| Formula | Space group | System | lab value | Method | Remark | Result |
|---|---|---|---|---|---|---|
| WNbSSe₃ | P3m1 | +2% isotropic strain within the (0001) plane | - | GFN1-xTB (tight binding) | - | electronic density of states near the Fermi level (within about 0.2 eV) 0.820 states/eV per atom; strain energy per atom 7.378 meV per atom; mean in-plane stress σ∥ (positive = tensile) 3.078 GPa |
| As2AlB3N6 | P3m1 | at 8 GPa | - | PBE+D3(BJ) | - | a-axis lattice constant 2.636 Å; lattice parameter c 19.06 Å; density 4.245 g cm⁻³; average nearest-neighbor distance ⟨dNN⟩ 1.710 Å; shortest As–X distance (X in the first shell) 1.852 Å; maximum first-shell As–neighbour separation r_max 2.016 Å |
| LuYCl₆ | - | 2D form, isotropic in-plane strain of +1.5% | - | DFT-r2SCAN | - | IP 8.73 eV |
| Sb3N5 | Imm2 | - | - | DFT-PBE | - | enthalpy of formation 0.97 eV per atom |
| Ni₃CoGe₂Si₂ | Pm | +1.5% strain along [001], no Poisson relaxation | - | DFT-PBEsol | - | electronic density of states near the Fermi level (within about 0.2 eV) 0.306 states/eV per atom; strain energy per atom 2.126 meV per atom; uniaxial stress (tension positive) 3.619 GPa |
| Pd₂BaAs₂ | C2/m | - | - | DFT-PBE | - | electronic density of states near the Fermi level (within about 0.2 eV) 0.478 states/eV per atom |
| PbFe₃ | Fm3̄m | - | - | DFT-PBE | - | density 10.72 g cm⁻³; average nearest-neighbor distance ⟨dNN⟩ 2.661 Å; a-axis lattice constant 6.145 Å; Pb-site bond length averaged over the 8 nearest neighbours 2.661 Å |
| Bi₇Cs₃Se₁₂ | Cm | -1% [100] uniaxial strain | - | DFT-PBEsol | - | average electron effective mass 0.20 m₀ |
| ordered Ga₀.₆Al₀.₄As | R3m | - | Ga0.6Al0.4As (alloy, F-43m): band gap 1.92 eV (film, 296 K, band-edge photoluminescence peak energy, composition by AES) | PBE0 | - | calculated band gap 2.01 eV |
| ordered Ru₂Ge₀.₅Si₀.₅ | P6̄m2 | at 6 GPa | - | DFT-PBEsol | doubtful | largest local spin magnetic moment μ_spin 0.001 Bohr magnetons; degree of spin polarisation around EF -14.52 % |
| Cd8SSe4Te3 | P3m1 | +0.5% biaxial strain in the (0001) plane | - | DFT-PBE | - | mean atomic volume 31.9 Å^3/atom |
| TiGeO₄ | Pmmm | -1% [100] uniaxial strain | - | WC | - | harmonic average of the effective mass of holes over crystal directions 1.823 m₀ |
| ZrSeTe | P6̄m2 | - | - | vdW-DF | - | mean atomic volume 31.7 Å^3/atom |
| rock-salt TaC | Fm-3m | - | volume 11.04 Å³/atom (diffraction) | DFT-PBE | - | mean atomic volume 11.2 Å^3/atom |
| ordered HgCl₀.₅I₀.₅ | I4mm | +2% [110] uniaxial strain | - | HSE06@PBE | - | calculated lowest direct bandgap 3.401 eV |
| ordered ScGa₀.₅Al₀.₅O₃ | Cm | - | - | DFT (LDA) | - | lowest zone-centre optic mode frequency (negative when imaginary) 83.82 cm⁻¹ |